Computed values

According to rev-vdW-DF2, rock salt lutetium bismuthide (No. 225) (-1.5% uniaxial deformation along [001], cell otherwise fixed) (remark: doubtful: the pseudopotential, basis or grid may have caused an error; without LO-TO splitting) has a highest optical phonon frequency at Γ of 132 cm-1.
According to hybrid DFT (HSE06), monoclinic Mn3AsCl2Br (No. 6) ((010) in-plane biaxial strain of -1.5%) has a maximum spin magnetic moment on a single atom of 4.544 μ_B.
At the hybrid DFT (HSE06) level, tetragonal PbCdF4 (No. 123) shows a theoretical band gap E_g of 4.49 eV.
At the DFT (PBEsol) level, TaCu2In (P4/mmm) shows a volume per atom of 15.2 Å³ per atom.
At the GW (G₀W₀@r2SCAN) level, Ag2AlGaS4 (I-42m) shows a theoretical band gap E_g of 2.38 eV.
At the DD-r2SCANH level, monoclinic I2Br (No. 5) ([100] axis strained uniaxially by +1%) (remark: doubtful: differences from other cells or methods may come from unequal k-meshes, smearings or other settings) shows a theoretical band gap E_g of 2.17 eV.
According to DFT (LDA), tetragonal BaCu2O2 (No. 141) ((110) in-plane biaxial strain of +3%) has a volume per atom of 15.7 Å³ per atom. When unstrained BaCu2O2 (I41/amd) is measured, the volume is 16.48 Å³/atom (diffraction).
According to DFT (PBEsol), FeSbO4 (I41/a) (at 6 GPa) has a maximum spin magnetic moment on a single atom of 3.726 μ_B.
According to HSE06+D3(BJ), C2H5N7O4 (P21/c) (at 1 GPa) (remark: doubtful: the cell isn't fully relaxed) has a lowest ω_opt(Γ) (< 0 if imaginary) of 44.94 cm-1.
At the hybrid DFT (HSE06) level, orthorhombic Mn4RuGe (No. 65) shows a total magnetic moment per atom of 2.92 Bohr magnetons per atom.
According to PET-OMAD-S (machine-learned potential), monoclinic ordered NaBa0.5Sr0.5BO3 (No. 8) ((100) in-plane biaxial strain of +1%) has a volume per atom of 13.0 Å³ per atom.
At the TASK level, Ca3YNP2 (Immm) (on the lattice of Ca3LaNP2) shows an average electron effective mass of 0.37 mₑ.
According to r2SCAN+rVV10, rhombohedral carbon dioxide (CO2) (No. 167) has a theoretical min. direct gap of 7.251 eV.
According to rVV10, rhombohedral Cu2RhF6 (No. 148) has a lowest ω_opt(Γ) (< 0 if imaginary) of -65.55 cm-1.
According to DFT (r2SCAN), trigonal MnFe2Co4Pt2 (No. 156) ((0001) in-plane biaxial strain of -1%) has a D(E) averaged from about 0.2 eV below to about 0.2 eV above E_F of 0.730 states/eV per atom, a spin polarization around the Fermi energy of -56.52 % and a maximum spin magnetic moment on a single atom of 3.250 μ_B.
At the r2SCAN+D3(BJ) level, monoclinic TaPtSe3Te (No. 8) ((100) in-plane biaxial strain of +2%) shows a longest center-to-vertex distance in the Ta coordination polyhedron of 3.180 angstrom and a strain along the (100) plane normal of -1.981 %.
According to DFT (PBEsol), InAl3NSb3 (Pmm2) (remark: without LO-TO splitting) has a highest optical phonon frequency at Γ of 363 cm-1.
At the rev-vdW-DF2 level, trigonal MoW2Se3Te3 (No. 156) shows a volume per atom of 23.0 Å³ per atom.
At the DFT (PBEsol) level, InAl2N2As (P3m1) shows an absorption index k at 589 nm of 2.132, a 193 nm refractive index of 1.475 and an absorption index k at 193 nm of 1.605.
According to PBEsol+SOC, orthorhombic MgV2O5 (No. 63) ([001] axis strained uniaxially by +2.4%) has a maximum spin magnetic moment on a single atom of 0.988 μ_B and a maximum on-site orbital magnetic moment (absolute value) of 0.015 μ_B.
According to PET-OMat-S (machine-learned potential), tetragonal NpCuPO (No. 129) ([001] axis strained uniaxially by +0.8%) has a volume per atom of 14.6 Å³ per atom. In the lab, unstrained NpCuPO (P4/nmm) shows a volume of 14.57 Å³/atom (100 K, diffraction).
According to hybrid DFT (HSE06), Rb2PuCl6 (P-3m1) has a total magnetic moment per atom of 0.44 Bohr magnetons per atom.
According to evGW0@r2SCAN, orthorhombic SrYAuS3 (No. 63) has a theoretical min. direct gap of 2.759 eV.
According to hybrid DFT (HSE06), B4 zinc(II) oxide ((10-10) in-plane biaxial strain of -2.4%) has an average electron effective mass of 0.25 mₑ. As measured, unstrained ZnO (wurtzite, P63mc) has an electron mass of 0.23 m_e (band mass, high-frequency limit, cyclotron resonance).
At the hybrid DFT (HSE06) level, rhombohedral Ga7P5Sb2 (No. 160) shows a theoretical min. direct gap of 0.588 eV.
At the PBEsol+SOC level, orthorhombic NbMo (No. 65) (remark: doubtful: it includes the strain energy of another functional's geometry) shows an E_form of -0.08 eV atom⁻¹.
At the r2SCAN+rVV10 level, tetragonal Pt4Cu3Al (No. 139) (remark: doubtful: it includes the strain energy of another functional's geometry) shows an E_form of -0.48 eV atom⁻¹.
According to DFT (LDA), tetragonal Sc2TiZnN (No. 123) ([001] axis strained uniaxially by -4.5%) has a D(E) averaged from about 0.2 eV below to about 0.2 eV above E_F of 0.703 states/eV per atom, an elastic strain energy of 31.52 meV/atom and an applied uniaxial stress (σ > 0 for tension) of -15.11 GPa.
According to SG4, cubic Hf3Sn (No. 223) (lattice parameters set to Ta3Sn values) has a D(E) averaged from about 0.2 eV below to about 0.2 eV above E_F of 1.055 states/eV per atom.
At the PET-MAD-S 1.6 (machine-learned potential) level, Ga4AlSb5 (Cm) (-1.6% biaxial strain in the (11-20) plane) shows a volume per atom of 28.4 Å³ per atom.
According to DFT (PBEsol), trigonal BaMoV2O8 (No. 164) has a total magnetic moment per atom of 0.00 Bohr magnetons per atom.
According to TM, Sc3CoMn2 (P4/mmm) (remark: doubtful: it includes the strain energy of another functional's geometry) has an E_form of 0.00 eV atom⁻¹.